compound; space group; system; expt.; theory; remark; result
orthorhombic RuWO₅; Amm2, No. 38; +2.25% shear strain between [010] and [001]; -; PBEsol; -; "density of states N(E) averaged over approximately E_F ± 0.2 eV 0.245 states/eV per atom; strain energy 0.620 meV/atom; shear stress 0.679 GPa"
monoclinic ordered PbSn₂Se₁.₅Te₁.₅; P2/m, No. 10; -; -; PET-MAD-S 1.6 (machine-learned potential); -; atomic volume 31 Å^3/atom
monoclinic Al₄N₃F₃; C2, No. 5; -; -; HSE06@PBE; -; theoretical lowest direct bandgap 4.699 eV
A15 Nb₃Au; -; -; -; PBE; -; density of states N(E) averaged over approximately E_F ± 0.2 eV 1.491 states/eV per atom
orthorhombic Mn₂HgSn; Pmmm, No. 47; -; -; PET-OMat-S (machine-learned potential); not the ground state; K_0 52 GPa
3C-silicon carbide; -; -1% biaxial strain in the (001) plane; unstrained SiC (3C (zinc blende), F-43m): highest zone-centre phonon = 797.5 cm⁻¹ (292 K, FTIR reflectance); MACE-MPA-0+D3(BJ) (machine-learned potential); without LO-TO splitting; highest optical phonon frequency at Γ 773 cm-1
HgIn; R-3m; -1.2% biaxial strain in the (0001) plane; -; PBEsol; -; "density of states N(E) averaged over approximately E_F ± 0.2 eV 0.390 states/eV per atom; mean carrier speed at the Fermi energy 13.21 10⁵ m/s; mean in-plane stress (negative in compression) -0.800 GPa"
orthorhombic Ru₅Pt; Pmmn, No. 59; -; -; PBEsol; -; density of states N(E) averaged over approximately E_F ± 0.4 eV 0.925 states/eV per atom
GeSi2O6; C222; +2% uniaxial strain along [010]; -; rigid-ion Morse (force field); -; "strain energy 1.979 meV/atom; uniaxial stress (tension positive) 2.169 GPa"
Ag3In; Cmmm; -; -; PBE; doubtful; mean carrier speed at the Fermi energy 11.82 10⁵ m/s
TbIrSi2; Immm; -; -; PBE; -; distance from silicon to the furthest atom in its first coordination sphere 2.653 Å
monoclinic Sc₄InAlN₆; C2/m, No. 12; -1% uniaxial strain along [001]; -; PBE; -; "a-axis lattice constant 16.30 Å; unit-cell edge length b 3.193 Å; length of lattice vector c 5.465 Å; density 5.012 g/cm³; mean nearest-neighbour distance 2.185 Å; shortest bond length from Sc to its first coordination sphere 2.170 Å"
orthorhombic ordered Cd₀.₈Hg₀.₂Se₀.₄Te₀.₆; Imm2, No. 44; +0.5% biaxial strain in the (100) plane; -; Stillinger-Weber (force field); -; atomic volume 31 Å^3/atom
SnGeTe4; Cmmm; -; -; PBE; -; atomic volume 34 Å^3/atom
monoclinic Sn (tin); C2/m, No. 12; at 0.5 GPa; Sn (I41/amd) at ambient pressure: volume = 27.05 Å³/atom (diffraction); LDA; -; atomic volume 27 Å^3/atom
tetragonal Cu₂TiPd; P4/mmm, No. 123; -; -; PBE; doubtful: it includes the strain energy of another functional's geometry; E_form -0.1 eV per atom
monoclinic MnFe₄Pd₅; P2/m, No. 10; on the lattice of MnFe4Ni5; -; PBE; -; magnetic moment 1.4 Bohr magnetons per atom
tetragonal Ca₂Pb₃Ga₃; P4̄m2, No. 115; on the lattice of Ca2Pb3Si3; -; PBEsol; -; density of states N(E) averaged over approximately E_F ± 0.2 eV 0.397 states/eV per atom
tetragonal silver tetraiodomercurate; -; -1.2% biaxial strain in the (001) plane; unstrained Ag2HgI4 (I-4): volume = 36.01 Å³/atom (diffraction); PBEsol; -; atomic volume 36 Å^3/atom
tetragonal La₄InSnSi₄; P4/m, No. 83; at 6 GPa; -; PBE; -; "a-axis lattice constant 7.281 Å; length of lattice vector c 4.420 Å; density 6.390 g/cm³; mean nearest-neighbour distance 2.751 Å; shortest bond length from Sn to its first coordination sphere 2.959 Å; distance from tin to the furthest atom in its first coordination sphere 2.959 Å"
tetragonal BaCaAs; I4/mmm, No. 139; -; -; PBEsol; without LO-TO splitting; highest optical phonon frequency at Γ 206 cm-1
tetragonal GeZnO₂; P4mm, No. 99; at 6 GPa; -; rev-vdW-DF2; -; "a-axis lattice constant 3.728 Å; length of lattice vector c 3.624 Å; density 5.604 g/cm³; mean nearest-neighbour distance 2.003 Å"
Sn2SSe; Amm2; -; -; rev-vdW-DF2; -; atomic volume 25 Å^3/atom
monoclinic ordered Hf₁.₅Zr₁.₅CN; Pm, No. 6; +1.6% biaxial strain in the (010) plane, other dimensions held; -; LDA; -; "mean nearest-neighbour distance 2.243 Å; shortest bond length from N to its first coordination sphere 2.210 Å; distance from nitrogen to the furthest atom in its first coordination sphere 2.343 Å"